DFT results

Ag3Au2CuSn2 in Pm by PET-OMat-S (machine-learned potential) -> frequency of the lowest Γ-point optical mode (negative values denote imaginary frequencies) 40.62 cm-1
BCo3FePr in P6/mmm by PBE -> formation energy per atom -0.2 eV/atom
PdPtW in Imm2 by PBEsol -> density of states N(E) averaged over approximately E_F ± 0.2 eV 0.563 states/eV per atom, Fermi velocity averaged over the Fermi surface 5.124 10⁵ m/s
Hg2Mg2SeTe3 in Pm by PBEsol -> average Mg-site bond length (4 nearest neighbors) 2.749 Å
GeO4Ti in P6_3mc by r2SCAN -> electron band mass 4.24 m_e
BaO6Ti2Zr in R32, at 6 GPa by PBE -> computed bandgap 0.0 eV
cubic perovskite CdO3Ti by SevenNet-0 (machine-learned potential) -> formation energy per atom -2.1 eV/atom; vs measured: CdO3Ti (α): formation enthalpy = -294.42 kcal/mol, or -2.5535 eV/atom (298 K)
rhombohedral Sb2Se3 in R-3m by r²SCAN+rVV10 -> mean atomic volume 27 Å3/atom; vs measured: Sb2Se3 (Pnma): volume = 26.92 Å³/atom (diffraction)
CeCuO4Sr in I4mm by PBE -> lattice constant a 3.777 Å, unit-cell edge length c 13.08 Å, crystal density 6.321 g cm⁻³, mean nearest-neighbor separation 2.074 Å, smallest first-neighbour distance of oxygen 1.891 Å, largest O–ligand distance in the first coordination shell 2.396 Å
In3P2As in P3m1, +1.5% biaxial strain in the (0001) plane, other dimensions held by GFN1-xTB (tight binding) (remark: without LO-TO splitting) -> maximum zone-center phonon frequency (no LO-TO splitting) 324 cm-1
Pb4SeSnTe4 in R3m by revTPSS -> formation energy per atom -0.4 eV/atom
Al3LuO6 in R3 by PBEsol (remark: without LO-TO splitting) -> maximum zone-center phonon frequency (no LO-TO splitting) 730 cm-1